| formula | space group | case | functional | remark | result | expt. |
|---|---|---|---|---|---|---|
| MgInAlO4 | R3m | Au substituting for Mg, 1 in 4 | HSE06@PBE | - | calculated HOMO-LUMO energy gap ΔE_HL 1.626 eV; total spin moment per cell 1 μB; maximum site-projected spin moment 0.469 μB | - |
| monoclinic RuRh | #12 | (0 0 1) surface, slab thickness = 18.5 Å | GGA-PBE | - | N(E) within ~0.2 eV of E_F 1.332 states/eV per atom | - |
| Nb2O5 | - | neutral O-site vacancy (V(O)) (site 4 of 5) in a sheet, 28-atom simulation cell | GGA-PBEsol | doubtful | electron work function 5.0 eV | - |
| TiS | - | (10-10) film, about 8 Å thick, with Se for the outermost S | r2SCAN meta-GGA | - | electron work function 4.1 eV | - |
| rhombohedral HfNb3O8 | #166 | neutral Nb-site vacancy (V(Nb)) (site 2 of 2), 36-atom simulation cell | GGA-PBEsol | doubtful: the average over energy may be far from the value at the Fermi level itself, and can even change the other way | N(E) within ~0.4 eV of E_F 0.419 states/eV per atom | - |
| trigonal Hf4Al2CN | #164 | - | PET-OMat-S (machine-learned potential) | - | heat of formation -0.9 eV per atom | - |
| L10 AgPd | #123 | - | EAM (force field) | - | incompressibility 145 GPa | - |
| β-Si3N4 | P63/m | S substituting for N (site 1 of 2), 1 in 24 | GGA-PBEsol | - | unit cell dimension a 7.694 Å; lattice parameter c 2.941 Å; average bond length at the dopant site (3 nearest neighbors) 2.151 Å; volumetric strain based on volume per atom 2.881 % | - |
| tetragonal TiVC2 | #123 | (1 1 0) surface, slab thickness = 12.6 Å | r2SCAN meta-GGA | - | N(E) within ~0.2 eV of E_F 0.362 states/eV per atom | - |
| alpha-CdSO4 | #31 | (1 0 0) surface, slab thickness = 13.1 Å | r2SCAN+D4 | - | electron affinity (EA) 4.6 eV | - |
| rhombohedral ordered Sn0.5Ge0.5Se0.5Te0.5 | #160 | Sb incorporated on the Te sublattice (Sb(Te)), 1 out of 7 | GGA-PBEsol | - | unit cell dimension a 4.165 Å; lattice parameter c 20.66 Å; average bond length at the dopant site (3 nearest neighbors) 2.789 Å; volumetric strain based on volume per atom -1.315 % | - |
| rhombohedral NiSe | - | (11-20) surface, slab thickness = 19.7 Å | GGA-PBE | - | electron work function 4.9 eV | - |
| ZrTaC2 | P4/mmm | (110) surface, 9.2 Å film | GGA-PBEsol | - | electron work function 3.6 eV | - |
| Zr2S3Se | P3m1 | neutral Se-on-S antisite (site 3 of 3), 54-atom cell, from the pure elements | optB88-vdW | doubtful: it includes the strain energy of another functional's geometry | formation energy 0.7 eV | - |
| monoclinic ordered GeS0.5Te0.5 | #8 | (0 1 0) surface, slab thickness = 4.0 Å | GGA-PBE | - | calculated lowest direct band-gap energy E_dir 1.287 eV | - |
| MgHfRe2Fe2 | Pm | neutral Re vacancy (site 3 of 4), 36-atom cell, from the pure elements | r2SCAN meta-GGA | doubtful: it includes the strain energy of another functional's geometry | formation energy 2.0 eV | - |
| tetragonal Sr2SnSbP2 | #99 | - | GGA-PBE | - | shear modulus (VRH average) 22.49 GPa; Young's modulus (Voigt–Reuss–Hill average) 57.39 GPa; C11 68.67 GPa; C12 43.94 GPa; C13 13.09 GPa; C33 106.3 GPa | - |
| rhombohedral WSeTe | #160 | 2D sheet, 2-layer | PBE+D3(BJ) | - | nearest-neighbor distance averaged over all atoms 2.605 Å; out-of-plane distance between the outermost atoms 10.14 Å; average layer-to-layer distance 6.626 Å | - |
| β-La | - | (0 0 1) surface, slab thickness = 12.8 Å | GGA-PBEsol | - | electron work function 2.9 eV | La (P63/mmc): work function = 3.4 eV |
| B2 YCu | - | - | GGA-PBE | - | N(E) within ~0.4 eV of E_F 0.725 states/eV per atom; shear modulus (VRH average) 34.74 GPa; Young's modulus (Voigt–Reuss–Hill average) 89.48 GPa; C11 113.1 GPa; C12 48.93 GPa; C44 36.61 GPa | C11 = 113.4 GPa (300 K, experiment quoted from Morris et al. 2004), C12 = 47.7 GPa, C44 = 32.3 GPa (300 K, experiment quoted from Morris et al. 2004) |
| corundum-type In2O3 | - | Pb incorporated on the In sublattice (Pb(In)), 1 out of 12 | GGA-PBE | doubtful | total spin moment per cell 0.400 μB; maximum site-projected spin moment 0.092 μB | - |
| orthorhombic SbSI | #62 | - | TPSS | doubtful: it includes the strain energy of another functional's geometry | heat of formation -0.4 eV per atom | SbSI (phase not stated): formation enthalpy = -25.4 kcal/mol (vapour pressure measurement) |
| tetragonal Ga2Ta3 | #127 | (1 0 0) surface, slab thickness = 13.7 Å | r2SCAN meta-GGA | - | N(E) within ~0.2 eV of E_F 0.522 states/eV per atom | - |
| trigonal MnFeCo | #156 | - | PET-OMat-S (machine-learned potential) | - | lowest zone-center optical phonon frequency (negative if imaginary) 139.3 cm-1 | - |
| orthorhombic ordered MoGe0.5Si1.5 | #38 | (0 1 0) surface, slab thickness = 4.6 Å | PET-OMAD-S (machine-learned potential) | - | surface energy γ 2.0 J m⁻² | - |
| orthorhombic Fe2AlB2 | #65 | - | GGA-PBE | doubtful: the average over energy may be far from the value at the Fermi level itself, and can even change the other way | N(E) within ~0.4 eV of E_F 0.421 states/eV per atom | - |
| monoclinic TaMoS4 | #6 | 2D sheet, 2-layer | PBE+D3(BJ) | - | nearest-neighbor distance averaged over all atoms 2.424 Å; out-of-plane distance between the outermost atoms 9.054 Å; average layer-to-layer distance 5.908 Å | - |
| hexagonal ordered W0.5Mo0.5Se2 | #187 | - | optB86b-vdW | - | calculated largest energy gap near the Fermi level 0.867 eV; calculated HOMO-LUMO energy gap ΔE_HL 0.867 eV | W0.5Mo0.5Se2 (monolayer, P63/mmc): optical gap = 1.57 eV (monolayer, 300 K, photoluminescence) |
| tetragonal LiInO2 | #141 | (1 0 0) surface, slab thickness = 8.7 Å | r2SCAN meta-GGA | - | electron affinity (EA) 3.2 eV | - |
| rhombohedral InAlO3 | #155 | - | SevenNet-0 (machine-learned potential) | - | atomic volume 11 Å³ per atom | - |
| monoclinic ordered GaP0.8As0.2 | #8 | (0 1 0) surface, slab thickness = 5.8 Å | GGA-PBEsol | - | ionization energy 5.3 eV | - |
| AlB2N3 | I-4m2 | (100) surface, 5.4 Å film | GGA-PBEsol | - | electron affinity (EA) 3.7 eV | - |